Calculated properties

## Zr2CdN (P63/mmc)
hybrid DFT (HSE06) results
calculated band-gap energy: 0.00 eV

## LaMg2Sb2 (P-3m1, trigonal)
r2SCAN+rVV10 results
average volume per atom: 28.8 Å3/atom

## Sb2AsSe2 (C2/m, monoclinic)
r2SCAN+rVV10 results
calculated direct gap Eg^dir: 0.32 eV

## potassium disilicate (C2/c, monoclinic)
DFT (r2SCAN) results
formation energy per atom: -2.73 eV per atom
experiment: K2Si2O5 (phase not stated): formation enthalpy -2508.7 kJ/mol (298 K)

## PtTe5 (P2/m), (001) surface
DFT (r2SCAN) results
surface energy: 0.09 J/m2

## Sr2SeBr2 (P-3m1, trigonal)
an optimally tuned hybrid (PBE-based) results
tuned percentage of short-range HF exchange: 39.8 %
Wannier function spread (tuning orbital): 2.48 Å²

## Bi2MgTe4 (R-3m, rhombohedral)
rev-vdW-DF2 results
total magnetic moment per atom: 0.00 Bohr magnetons per atom

## alpha-tin monosulfide (Pnma, orthorhombic)
r2SCAN+rVV10 results
theoretical density: 5.10 g/cc
E_hull (compound itself excluded from the hull): -87 meV per atom
cohesive energy per atom: 3.79 eV per atom
experiment: density 5.27 g/cm³, cohesive energy 682 kJ/mol, or 3.53 eV per atom (heats of formation)

## CaCuIn2 (Cmcm)
DFT (r2SCAN) results
total magnetic moment per atom: 0.00 Bohr magnetons per atom

## ZrNbN2 (P4/mmm, tetragonal)
r2SCAN+rVV10 results
average volume per atom: 11.3 Å3/atom

## HoTi2Al4 (I4/mmm)
DFT (r2SCAN) results
remark: 4f moments left out
maximum magnetic moment on an individual atom: 0.66 μB
saturation magnetic polarisation Js: 0.00 T
spin polarization ratio at the Fermi energy (absolute value): 0.00 %
energy of the lowest non-ferromagnetic order relative to the ferromagnetic state: -11 meV per magnetic atom

## yttrium orthoaluminate (P63cm, hexagonal)
an estimate of Ce³⁺'s light (PBEsol ΔSCF and a learned potential's force constants, scaled to measurement) results
estimated photon energy of 5d → 4f emission from trivalent cerium: 2.85 eV

## La2SnO2S3 (Pnma, orthorhombic)
hybrid DFT (HSE06) results
calculated direct gap Eg^dir: 2.81 eV
calculated band gap including spin-orbit coupling: 2.76 eV

## YZrPd6 (P4/mmm, tetragonal)
DFT (r2SCAN) results
calculated band-gap energy: 0.00 eV

## Ag2Ga2TeS3 (C2)
r2SCAN+rVV10 results
average volume per atom: 23.1 Å3/atom

## HgAu2GeTe2Se2 (C2, monoclinic)
r2SCAN+rVV10 results
formation energy per atom: -0.07 eV per atom

## chalcopyrite silver aluminum selenide
hybrid DFT (HSE06) results
total magnetic moment per atom: 0.00 Bohr magnetons per atom

## LaY2Co (Pnma, orthorhombic)
DFT (r2SCAN) results
average volume per atom: 27.2 Å3/atom

## BaPt (P63/mmc, hexagonal)
r2SCAN+rVV10 results
E_surf for the lowest-energy termination of the most easily formed face: 0.66 J/m2
WF of the most easily formed facet in its most stable termination: 2.45 eV

## GdCoSi2 (Cmcm)
DFT (r2SCAN) results
average volume per atom: 16.3 Å3/atom

## FePdSb6(010) slab (C2/m, monoclinic), spin-restricted
DFT (r2SCAN) results
surface energy: 0.79 J/m2

## SrP2 (P21/c)
hybrid DFT (HSE06) results
calculated direct gap Eg^dir: 1.70 eV
calculated band gap including spin-orbit coupling: 1.44 eV
experiment: smallest direct gap 1.5 eV (UV-vis spectroscopy), band gap 1.3 eV (UV-vis spectroscopy)

## Re3Co (P63/mmc)
DFT (r2SCAN) results
shear modulus of elasticity: 178 GPa
elastic modulus (E): 457 GPa

## BaAg2Sn2(103) slab (I4/mmm, tetragonal)
DFT (r2SCAN) results
r2SCAN molecular adsorption energy of N2: -0.17 eV